Calculated properties

formula	space group	system	theory	theoretical min. direct gap [eV]	experimental value
Rh2O3(II)-type In2O3	-	under +6.75% shear between [010] and [100]	HSE06@PBE	2.115	unstrained In2O3 (Ia-3): band gap = 2.61 eV
PbGeCl4	R-3m, #166	-	GW (G0W0 from PBE)	4.352	-
Sn3Si5	P-43m, #215	uniaxial strain ε = +2.4% along [111]	B3LYP	1.641	-
27R-SiC	-	under biaxial strain of -0.5% in the (0001) plane	PBEsol	3.069	unstrained SiC (3C, F-43m): smallest direct gap = 6.0 eV (298 K)
α-Si3N4	P31c	+0.8% uniaxial strain along [11-20]	GFN1-xTB (tight binding)	5.072	unstrained Si3N4 (P31c): optical gap = 5.6 eV (powder, diffuse reflectance edge)
tetragonal LiInO2	-	under biaxial strain of +1.2% in the (100) plane	HSE06@PBE	3.969	-
SnGe3Si12	R3m, #160	under biaxial strain of +1.5% in the (0001) plane	HSEsol	0.830	-
KNbO3	Pm-3m	-	GW (G0W0 from PBE)	2.986	-
InBN2	R3m, #160	-	GW (G0W0 from PBE)	1.628	-
HfZrO4	Pc	-1% biaxial strain in the (001) plane	r2SCAN	4.740	-
Sc3B4N7	Cm, #8	under 2 GPa	r2SCAN+rVV10	1.194	-
AgLaI4	Pmc21, #26	at the lattice parameters of NaLaI4	LDA	1.931	-
cubic HfO2	Fm-3m	-	GW (G0W0 from PBE)	5.431	HfO2 (phase not stated): smallest direct gap = 5.9 eV
ZrSnSi2O8	Immm, #71	under biaxial strain of -1.5% in the (001) plane	PBEsol	2.734	-
AlBAs2	P3m1, #156	-	HSE06	1.031	-
ZnPb3O4	P4mm, #99	uniaxial strain ε = -0.5% along [100]	r2SCAN+rVV10	1.978	-